DFT results

When ZnHgSTe (space group P3m1) is calculated with PBEsol, the volume is 26.6 Å³ per atom. We ran PBEsol on the (100) facet of PdNiGeSi (space group Pmn21) (6.9 Å thin film) and found that its surface energy is 1.63 J/m². We ran r²SCAN on the point defect Hf_{Nb} in A15 Nb3Al (space group Pm-3n) (sublattice concentration 1/24) and found that its substitution energy is 0.07 eV. When the (010) facet of VTaNbC3 (space group Imm2) (4.4 Å thin film) is calculated with LDA, the density of states within about 0.2 eV of the Fermi level is 0.422 states/eV per atom. We ran r2SCAN+rVV10 on the point defect N_{O} (3-fold site) in InAlO3 (space group Imma) (doped with 16.7% nitrogen) and found that its net spin moment of the cell is 1 μB and its largest spin moment on one atom is 0.582 μB. When the point defect Ag_{Mg} in Cs2Mg2Br3I3 (space group P-6m2) (sublattice concentration 1/6) is calculated with LDA (remark: doubtful: it includes the strain energy of another functional's geometry), the substitution energy is 3.76 eV. When the (010) facet of Ta2O5 (space group Pmmn) (19.5 Å thin film) is calculated with rev-vdW-DF2 (remark: doubtful: it includes the strain energy of another functional's geometry), the surface energy is 0.83 J/m². When the (010) surface of B3N2P (space group Cm) (5.3 Å film) is calculated with PBE, the surface energy is 1.63 J/m². We ran PBE+D2 on NbS2 (space group P-3m1) and found that its density of states within about 0.2 eV of the Fermi level is 0.535 states/eV per atom and its mean Fermi velocity is 4.894 10⁵ m/s. When the (100) facet of IrNiGe2 (space group Pmn21) (3.6 Å thin film) is calculated with PBE, the density of states within about 0.2 eV of the Fermi level is 0.740 states/eV per atom. We ran PBEsol on CoTi (space group Pm-3m) and found that its lattice constant a is 2.937 Å, its density is 7.002 g/cm³, its mean distance to the nearest neighbour is 2.543 Å and its shortest distance between two atoms is 2.543 Å. In the lab, it shows a = 2.986 Å (powder, X-ray diffraction). We ran PBE on a sheet of InGa3S4 (remark: doubtful: it includes the strain energy of another functional's geometry) and found that its energy of mixing from GaS and InS as such sheets is 18.60 meV/atom. We ran PBE+D3(BJ) on the point defect Li_{i}× in ZrTe2 (space group P-3m1) (supercell size: 27 atoms) and found that its largest shift of a host atom is 0.052 Å. We ran PBE on the (11-20) facet of GdYSb2 (space group R-3m) (4.4 Å thin film) and found that its ionization potential is 4.32 eV. When CoNiAl2 (space group P4/mmm) is calculated with r²SCAN, the lattice constant a is 2.825 Å, the lattice constant c is 5.754 Å, the density is 6.203 g/cm³, the mean distance to the nearest neighbour is 2.457 Å and the shortest distance between two atoms is 2.451 Å. When the point defect v_{Al}× in B3 AlSb (Al-rich limit, 32-atom supercell) is calculated with PBE (remark: doubtful), the defect formation energy is 2.32 eV. When RbBaI3 (space group Pnma) is calculated with HSE06@PBE, the theoretical band gap is 4.57 eV. We ran PBE+D3(BJ) on a 2D form of SnSSe (space group P2/m) (3 ML) and found that its electron affinity is 5.29 eV. We ran r²SCAN on the point defect v_{Si}× in zinc blende Si0.5Sn0.5 (supercell size: 32 atoms) (remark: doubtful: the moment doesn't fit the electron count, so bands are partly filled on this k-mesh) and found that its net spin moment of the cell is 0.667 μB and its largest spin moment on one atom is 0.064 μB. We ran r2SCAN+D3(BJ) on In4AlGaSe3S3 (space group Cm) (remark: doubtful: it includes the strain energy of another functional's geometry) and found that its energy of formation is -0.70 eV per atom. We ran PW91 on the (11-20) facet of MoIr (space group P-6m2) (5.5 Å thin film) (remark: doubtful: it includes the strain energy of another functional's geometry) and found that its surface energy is 3.13 J/m². We ran PBE on Cs2Pd3Se4 (space group Fmmm) and found that its density is 5.352 g/cm³, its mean distance to the nearest neighbour is 2.779 Å, its lattice constant a is 6.643 Å, its lattice constant b is 11.28 Å, its lattice constant c is 14.93 Å and its mean distance from Pd to its 4 nearest neighbours is 2.490 Å. When marcasite FeTe2 (space group Pnnm) is calculated with r²SCAN, the energy of formation is -0.07 eV per atom. When FeTe2 (Pnnm) is measured, the formation enthalpy is -17.3 kcal/mol (ε, 298 K). We ran HSE06@PBE on ordered In0.5Ga1.5O3 (space group R3) and found that its theoretical band gap is 3.80 eV. Experiment gives In0.5Ga1.5O3 (alloy, monoclinic beta-Ga2O3 type (dominant), C2/m) a band gap of 4.55 eV (film). We ran r2SCAN+rVV10 on β-Mn2V2O7 (remark: not the ground state) and found that its volume is 12.2 Å³ per atom. When it is measured, the volume is 12.85 Å³/atom (diffraction). When the (100) facet of ordered Si0.5Ge0.5O2 (space group Cmmm) (12.3 Å thin film) is calculated with rigid-ion Morse (force field), the surface energy is 1.97 J/m². When the (100) surface of PbSn4Se5 (space group I4/mmm) (8.5 Å film) is calculated with MACE-MPA-0 (machine-learned potential), the surface energy is 0.16 J/m². We ran PBE on the (110) facet of HfTi2N3 (space group I4/mmm) (8.7 Å thin film) and found that its mean distance to the nearest neighbour is 2.079 Å, its distance between the film's outermost nuclei is 6.724 Å and its shortest distance between two atoms is 2.018 Å. We ran rev-vdW-DF2 on the point defect Br_{Te} (next to 2 Pt and 1 Zr) in ZrPtS2Te2 (space group Pm) (sublattice concentration 1/8) and found that its density of states within about 0.4 eV of the Fermi level is 0.287 states/eV per atom. We ran LAK on the (10-10) surface of wurtzite AlN (space group P63mc) (5.4 Å film) and found that its electron affinity is 2.94 eV. Experiment gives AlN (P63mc) an electron affinity of 1.9 eV. We ran PBEsol on the (001) facet of monoclinic GaAlO3 (space group C2/m) (11.1 Å thin film) and found that its ionization potential is 6.70 eV. We ran PBE on the (11-20) facet of Sn4C3Ge (space group P3m1) (9.4 Å thin film) and found that its surface energy is 0.79 J/m².